Calculated properties

Within GGA-PBEsol, a 2D form of W₂MoS₄Se₂ is found to have a calculated direct band gap of 1.763 eV.
GaAl₂P₃ [#156] (-0.5% biaxial strain in the (11-20) plane) was studied in HSE06@PBE, where its calculated direct band gap equals 2.947 eV.
Within PBE0@PBE, Sr₂Ca₂As₂O [#35] (+2% biaxial strain in the (100) plane) is found to have a calculated direct band gap of 2.867 eV.
FeGa₃ [#136] (-1% biaxial strain in the (001) plane) was studied in r2SCAN meta-GGA, where its calculated direct band gap equals 0.848 eV.
In the lab, unstrained Si3N4 (c (cubic), Fd-3m) shows a band gap of 4.8 eV. Within PBE0@PBE, willemite-II Si₃N₄ (+1.2% biaxial strain in the (111) plane) is found to have a calculated direct band gap of 6.229 eV.
In experiments on unstrained CdSnO3 (Pnma), the band gap is 3.0 eV (powder). CdSnO₃ [#12] (+2% biaxial strain in the (001) plane, other dimensions held) was studied in DFT-LDA, where its calculated direct band gap equals 0.353 eV.
Cs₂PbSnCl₆ [#83] (-3% uniaxial strain along [110], other dimensions held) was studied in HSE06@PBE, where its calculated direct band gap equals 1.850 eV.
La₂GaAlO₆ [#123] was studied in GW (G0W0@PBE), where its calculated direct band gap equals 4.885 eV.
Within GW (G0W0@PBEsol), H₂HgSiO₄ [#6] is found to have a calculated direct band gap of 2.536 eV.
Within AM05, cubic perovskite KZnF₃ (-2.4% uniaxial strain along [001]) is found to have a calculated direct band gap of 5.218 eV.
When unstrained HfO2 (phase not stated) is measured, the smallest direct gap is 5.9 eV. HfO2 [P42/mnm] (on the lattice of WO2) was studied in HSE06 hybrid DFT, where its calculated direct band gap equals 3.679 eV.
MoSSe [P-6m2] was studied in HSE03, where its calculated direct band gap equals 1.189 eV.
In experiments on unstrained SbI3 (R-3), the band gap is 2.3 eV. SbI₃ [#173] (-1.2% uniaxial strain along [11-20]) was studied in HSE06@PBE, where its calculated direct band gap equals 2.558 eV.
Within DFT-LDA, Mg₂CdZnO₄ [#38] is found to have a calculated direct band gap of 1.437 eV.
In the lab, BN (hexagonal (layered), P63/mmc) shows a smallest direct gap of 6.42 eV (film, 300 K, photocurrent excitation spectroscopy). BN [F-43m] was studied in PBE+D3, where its calculated direct band gap equals 8.832 eV.
Within B3LYP, Cs₂AuInBr₆ [#225] (at 2 GPa) (remark: doubtful: the k-mesh, or the interpolation on it, may be too coarse) is found to have a calculated direct band gap of 0.644 eV.